With DFT (r2SCAN), we obtain for Cr2Rh3Zn (110) in P4/mmm (4.2 Å film) (remark: doubtful) a surface energy of 1.92 J/m².
With hybrid DFT (HSE06), we obtain for a sheet of TaMo3ReS10 an ionization potential of 5.69 eV.
With DFT-LDA, we obtain for neutral antisite Ag on the Li sublattice in LiIr2AgO6 in R3 (40-atom cell) a density of states within about 0.4 eV of the Fermi level of 0.668 states/eV per atom.
With AM05, we obtain for CaMg4Sn3 in P4/mmm a density of states within about 0.4 eV of the Fermi level of 0.275 states/eV per atom.
Calculations on Mg on the Sc site in Ra2ScSbO6 in Fm-3m (1 in 4) with r²SCAN+rVV10 (remark: doubtful) yield a net spin moment of the cell of 0.330 μB and a largest spin moment on one atom of 0.031 μB.
With HISS, we obtain for a neutral missing O atom (next to 3 Pd) in a sheet of Pd2GeO6 (27-atom cell) a theoretical widest gap near the Fermi level of 1.819 eV and a theoretical gap between filled and empty levels of 1.819 eV.
Calculations on Ag3PSe4 (100) in Pmn21 (7.8 Å film) with HLE17 yield an ionization potential of 6.79 eV.
With DFT (r2SCAN), we obtain for a neutral missing Au atom (site 3 of 7) in Au14CuGe in Amm2 (32-atom cell) a mean outward shift of the defect site's first shell of neighbours of 0.004 Å and a largest shift of a host atom of 1.076 Å.
Calculations on neutral antisite Al on the Pt sublattice in Y4PtAl3 in Pmm2 (32-atom cell) with DFT (r2SCAN) yield a density of states within about 0.4 eV of the Fermi level of 0.778 states/eV per atom.
Calculations on K on the Ba site (site 1 of 2) in 6H-BaRuO3 (1 in 6) with hybrid DFT (HSE06) yield a density of states within about 0.4 eV of the Fermi level of 0.357 states/eV per atom.
Calculations on Fe8In in C2/m with DFT (PBEsol) yield a volume of 12.0 Å³ per atom.
With HSE06+D3, we obtain for LuSb5TeO12 in P1 a mean distance from Lu to its 3 nearest neighbours of 2.166 Å.
Calculations on HgSe (001) in Pmmn (6.4 Å film) with GAM (remark: doubtful: it includes the strain energy of another functional's geometry) yield a surface energy of 0.25 J/m².
With DFT (r2SCAN), we obtain for Re on the Zr site in Zr3O in P6322 (1 in 18) a density of states within about 0.4 eV of the Fermi level of 0.612 states/eV per atom.
With DFT (PBEsol), we obtain for A15 Fe (001) in Pm-3n (5.0 Å film) a theoretical band gap of 0.00 eV. When bulk Fe (Im-3m) is measured, the band gap is 0 eV (a metal, no gap).
With r²SCAN+D3(BJ), we obtain for AgGaP2S6 in C2 a formation energy of -0.47 eV per atom.
With rev-vdW-DF2, we obtain for MnPtS4 in P2/m (remark: doubtful: it relaxed to a cell whose proportions differ from the given one's by over 8%) a volume of 17.8 Å³ per atom.
Calculations on a neutral missing S atom (next to 2 Sn and 1 Th) in Rb2ThSnS4 in P2/m (32-atom cell) with hybrid DFT (HSE06) yield a mean outward shift of the defect site's first shell of neighbours of -0.163 Å and a largest shift of a host atom of 0.397 Å.
With PBEsol+SOC, we obtain for the (10-11) surface of Ni4Zn in R-3m (4.3 Å film) (remark: doubtful: it includes the strain energy of another functional's geometry) a surface energy of 2.23 J/m².
Calculations on Cd on the Al site (8-fold site) in HfNi4Al3 in R-3m (1 in 12) with DFT (r2SCAN) yield a lattice constant a of 4.190 Å, a lattice constant c of 20.54 Å, a mean distance from the doped site to its 8 nearest neighbours of 2.654 Å and a change in volume per atom of 1.411 %.
With DFT (PBEsol), we obtain for CoPt3 (11-20) in R-3m (6.8 Å film) a density of states within about 0.2 eV of the Fermi level of 1.295 states/eV per atom, a spin polarisation near the Fermi level of -13.46 % and a largest spin moment on one atom of 2.117 μB.
Calculations on C on the N site in Zr2N2S in P-3m1 (1 in 12) with DFT (r2SCAN) yield a theoretical widest gap near the Fermi level of 0.695 eV and a theoretical gap between filled and empty levels of 0.000 eV. Experimentally, Zr2N2S (P63/mmc) has an optical gap of 2.9 eV (film, nanostructure, 99 nm, ellipsometry).
Calculations on LaTiGe3 in P63/mmc with DFT (PBEsol) yield a density of states within about 0.4 eV of the Fermi level of 0.321 states/eV per atom.
Calculations on O on the S site (4-fold site) in Mo3S4 in R-3 (1 in 16) with hybrid DFT (HSE06) (remark: doubtful: it includes the strain energy of another functional's geometry) yield a substitution energy of -0.52 eV.
Calculations on MgB7 in Imma with DFT (PBEsol) yield a formation energy of -0.14 eV per atom.
With DFT (PBEsol), we obtain for a neutral missing Ag atom in LaScAgGa in F-43m (32-atom cell, from the pure elements) a formation energy of 0.75 eV.
With DFT (PBEsol), we obtain for F on the O site (3-fold site) in Ni5O8 in R-3m (1 in 16) (remark: doubtful) a density of states within about 0.4 eV of the Fermi level of 0.434 states/eV per atom, a spin polarisation near the Fermi level of 16.08 %, a net spin moment of the cell of 1.018 μB and a largest spin moment on one atom of 1.339 μB.
Calculations on CsLiCdO2 in P-1 with BLYP+D3(BJ) yield a hole mass (harmonic mean over directions) of 2.490 m_e.
Calculations on HgZn2Te3 (100) in I-4m2 (4.4 Å film) with DFT (PBEsol) yield a surface energy of 0.24 J/m².
With DD-r²SCANH, we obtain for Bi on the Te site in Fr2ZnTe2 in C2/c (1 in 12) a theoretical gap between filled and empty levels of 1.850 eV, a net spin moment of the cell of 1 μB and a largest spin moment on one atom of 0.373 μB.
With HSE12, we obtain for Cd2ZnSe3 (110) in Cmc21 (12.3 Å film) a theoretical band gap of 2.65 eV. Experiment gives bulk Cd2ZnSe3 (alloy, P63mc) a band gap of 1.99 eV (295 K, photoluminescence).
Calculations on VGeO4 (110) in I41md (4.4 Å film) with LDA+U yield an ionization potential of 6.88 eV.